Computed values

B3 zinc oxide, +1.8% shear strain between [001] and [110] by DFT-PBE -> hole mass (harmonic mean over directions) 0.390 m_e; vs experiment: unstrained ZnO (wurtzite, P63mc): hole mass 0.59 m_e (single value)
LaBiSc₂O₆ [No. 156], at 2.5 GPa by DFT-PBE -> mean electron effective mass 0.67 m_e
GeSi₅C₅Sn [No. 146], -1% biaxial strain in the (0001) plane by HSE06@PBE -> theoretical smallest direct gap 2.899 eV
perovskite NaSbO3 [Pnma], started as Pna21 by vdW-DF2 (remark: doubtful: it includes the strain energy of another functional's geometry) -> formation energy -1.39 eV/atom
half-Heusler niobium iron antimonide, +2.25% shear strain between [001] and [110] by B3LYP -> theoretical smallest direct gap 2.432 eV
Ba₂PbSnO₆ [No. 225] by PW91 -> volume 15.9 Å³/atom
orthorhombic cadmium titanate [No. 62] by SevenNet-l3i5 (machine-learned potential) -> volume 11.4 Å³/atom; vs experiment: CdTiO3 (Pna21): volume 11.03 Å³/atom (diffraction)
NbMnP [No. 62] by DFT-PBE -> density of states within about 0.4 eV of the Fermi level 0.812 states/eV per atom, spin polarisation near the Fermi level -40.47 %, largest spin moment on one atom 1.154 μB; vs experiment: ordered moment 1.2 μB (for Mn)
CrNbS4 [Cmmm], +2% uniaxial strain along [001] by DFT-PBEsol -> density of states within about 0.2 eV of the Fermi level 0.487 states/eV per atom, spin polarisation near the Fermi level 29.14 %, largest spin moment on one atom 2.208 μB, energy relative to the unstrained cell 2.369 meV/atom, uniaxial stress, positive in tension 2.245 GPa
GeSi₃ [No. 115] by DFT-PBEsol -> theoretical band gap 0.24 eV
Co₄GeSi₃ [No. 146], +1.5% uniaxial strain along [0001], other dimensions held by MACE-MPA-0 (machine-learned potential) -> energy relative to the unstrained cell 2.957 meV/atom, uniaxial stress, positive in tension 5.536 GPa
Ba2SnTiO6 [P4mm] by DFT-r2SCAN -> lattice constant a 5.731 Å, lattice constant c 4.136 Å, density 6.567 g/cm³, mean distance to the nearest neighbour 2.142 Å, shortest distance from Ti to its first shell of neighbours 1.827 Å, longest distance from Ti to its first shell of neighbours 1.982 Å
Ge₂Sn₃Si₃ [No. 160], at 2 GPa by GFN1-xTB (tight binding) -> volume 25.7 Å³/atom
Li₂TaSe₂ [No. 115] by WC (remark: doubtful: the cell is unstable against strain in DFT) -> elastic constant C11 -4.17 GPa, elastic constant C12 95.79 GPa, elastic constant C13 34.68 GPa, elastic constant C33 50.32 GPa, elastic constant C44 -21.67 GPa
MgSO4 [Cmcm], -2.25% uniaxial strain along [010], other dimensions held by DFT (LDA) -> hole mass (harmonic mean over directions) 1.897 m_e
beta-tin silicon [No. 141], +2.4% uniaxial strain along [110] by DFT-PBEsol -> mean transverse strain -0.707 %
Sr2SnS4 [Ama2], -1% uniaxial strain along [100] by PET-OMAD-S (machine-learned potential) -> volume 26.1 Å³/atom; vs experiment: unstrained Sr2SnS4 (Ama2): volume 26.61 Å³/atom (diffraction)
SnSeTe, 2D sheet, +3.6% biaxial strain in its plane by DFT (LDA) (remark: doubtful) -> work function 5.54 eV
SiO2 [Ima2], at 4 GPa by DFT-PBEsol -> lattice constant a 9.526 Å, lattice constant b 8.310 Å, lattice constant c 4.845 Å, density 2.081 g/cm³, mean distance to the nearest neighbour 1.609 Å, shortest distance from O to its first shell of neighbours 1.603 Å; vs experiment: SiO2 (hexagonal quartz-like) at ambient pressure: density 2.65 g/cm³
β′-AuZn by LDA (VWN) -> density of states within about 0.2 eV of the Fermi level 0.233 states/eV per atom, mean Fermi velocity 15.28 10⁵ m/s
ZrScInC [No. 187] by DFT-PBE -> density of states within about 0.2 eV of the Fermi level 0.607 states/eV per atom
body-centered cubic molybdenum, at 2 GPa by DFT-r2SCAN -> density of states within about 0.2 eV of the Fermi level 0.568 states/eV per atom, mean Fermi velocity 8.379 10⁵ m/s
Cd4S3Te [P3m1], -1.2% biaxial strain in the (0001) plane by PBEsol0 -> theoretical band gap 0.98 eV
ScGaN2 [R-3m] by DFT-PBE -> static dielectric constant 53.0
Tl₂Y₂S₃O [No. 6], +2% biaxial strain in the (001) plane by DFT-PBE -> volume 25.8 Å³/atom
cubic germanium selenide by SCAN -> volume 22.0 Å³/atom; vs experiment: GeSe (Pnma): volume 22.57 Å³/atom (diffraction)
Al₃GaAs₄ [No. 215], +1.5% biaxial strain in the (111) plane by DFT-HSE06 (remark: doubtful: it includes the strain energy of another functional's geometry) -> energy relative to the unstrained cell 12.95 meV/atom
MgIn₃ [No. 221], on the lattice of NaIn3 by DFT-PBEsol -> Poisson's ratio (Hill average) 0.405, longitudinal speed of sound in a polycrystal 2.842 km/s, transverse speed of sound in a polycrystal 1.138 km/s, elastic Debye temperature 132.3 K
rock salt tin monosulfide [No. 225], +2% biaxial strain in the (001) plane, other dimensions held by DFT-PBEsol -> lowest optical phonon at the zone centre (negative if imaginary) -40.14 cm⁻¹
RuCoSnAl [No. 99] by DFT-PBEsol -> density of states within about 0.2 eV of the Fermi level 0.406 states/eV per atom, spin polarisation near the Fermi level -8.86 %, largest spin moment on one atom 0.355 μB
BaNiC₂O₆ [No. 12] by PBE+U -> volume 12.5 Å³/atom
Ge₄Si₅C₅ [No. 8] by DFT-r2SCAN -> shortest distance from Si to its first shell of neighbours 1.919 Å, longest distance from Si to its first shell of neighbours 2.347 Å